Simulation summary

GeSi2N4 (space group Pm) by MACE-MPA-0 (machine-learned potential) -> volume 11 Å³/atom
In2PSb (space group P-3m1) by r2SCAN+D3(BJ) -> volume 24 Å³/atom
Sc5Bi4Te (space group I4/m) by DFT (r2SCAN) -> volume 27 Å³/atom
orthorhombic Si3Ge (space group Fmm2, #42) by DFT-PBEsol -> volume 22 Å³/atom
Ba3SrAu4Sn2 (space group C2) by DFT (r2SCAN) -> volume 30 Å³/atom
cubic PtSe2 (space group Pa-3, #205) by rMS-RPBEl -> volume 19 Å³/atom; vs expt.: PtSe2 (P-3m1): volume = 20.18 Å³/atom (diffraction)
monoclinic Ba3Pd2Zn4 (space group C2/m, #12) by DFT-PBEsol -> volume 26 Å³/atom
monoclinic Al10As5P3Sb2 (space group Pm, #6) by PET-OMat-S (machine-learned potential) -> volume 19 Å³/atom
orthorhombic YNbN2O (space group Ima2, #46) by MACE-MPA-0+D3(BJ) (machine-learned potential) -> volume 13 Å³/atom
rhombohedral Co2ZnSn4 (space group R-3m, #166) by MACE-MPA-0 (machine-learned potential) -> volume 20 Å³/atom
tetragonal Ba4Bi2O (space group I4mm, #107) by SevenNet-0 (machine-learned potential) -> volume 39 Å³/atom
In3Ga2PSb4 (space group Imm2) by PET-OMAD-S (machine-learned potential) -> volume 30 Å³/atom
monoclinic Au4InSb3 (space group Cm, #8) by DFT-PBEsol -> volume 22 Å³/atom
tetragonal La4Sb3Bi (space group I4/mmm, #139) by DFT-PBEsol -> volume 34 Å³/atom
Ba2Sb2AsP3 (space group P1) by MACE-MPA-0 (machine-learned potential) -> volume 29 Å³/atom
monoclinic Y5ScN6 (space group C2/m, #12) by DFT (r2SCAN) -> volume 14 Å³/atom
monoclinic Ta2Nb9 (space group C2/m, #12) by DFT-PBEsol -> volume 17 Å³/atom
tetragonal Hf2TiNi (space group P4/mmm, #123) by r2SCAN+rVV10 -> volume 17 Å³/atom
tetragonal Zn2PAt (space group I-42d, #122) by DFT-PBEsol -> volume 26 Å³/atom
hexagonal Ba2Au2SnAs (space group P-6m2, #187) by DFT-PBEsol -> volume 29 Å³/atom
hexagonal CaPt3Al2 (space group P6/mmm, #191) by HSEsol -> volume 17 Å³/atom
orthorhombic Y3Cu4SiGe3 (space group Imm2, #44) by DFT-PBEsol -> volume 17 Å³/atom
monoclinic CuAg3Hf2P4 (space group Cm, #8) by DFT-PBEsol -> volume 17 Å³/atom
tetragonal KNa2CrO4 (space group I-42m, #121) by DFT (r2SCAN) -> volume 15 Å³/atom
monoclinic BaCaN4 (space group C2, #5) by DFT (r2SCAN) -> volume 16 Å³/atom
orthorhombic La3Rh2In2Ga (space group Amm2, #38) by DFT (r2SCAN) -> volume 25 Å³/atom
rhombohedral SrAuO2 (space group R-3m, #166) by MACE-MPA-0 (machine-learned potential) -> volume 20 Å³/atom
monoclinic Ni3Al2ZnGa (space group C2/m, #12) by DFT-PBEsol -> volume 13 Å³/atom
monoclinic CuAg3Zn2Ge2Se8 (space group C2, #5) by DFT (r2SCAN) -> volume 24 Å³/atom
trigonal Sr5TaSb3O15 (space group P3m1, #156) by DFT (r2SCAN) -> volume 13 Å³/atom
Co4Fe4PdPt3Ni4 (space group C2/m) by DFT-PBEsol -> volume 12 Å³/atom
Pd3AsSe (space group C2/m) by PET-OMAD-S (machine-learned potential) -> volume 18 Å³/atom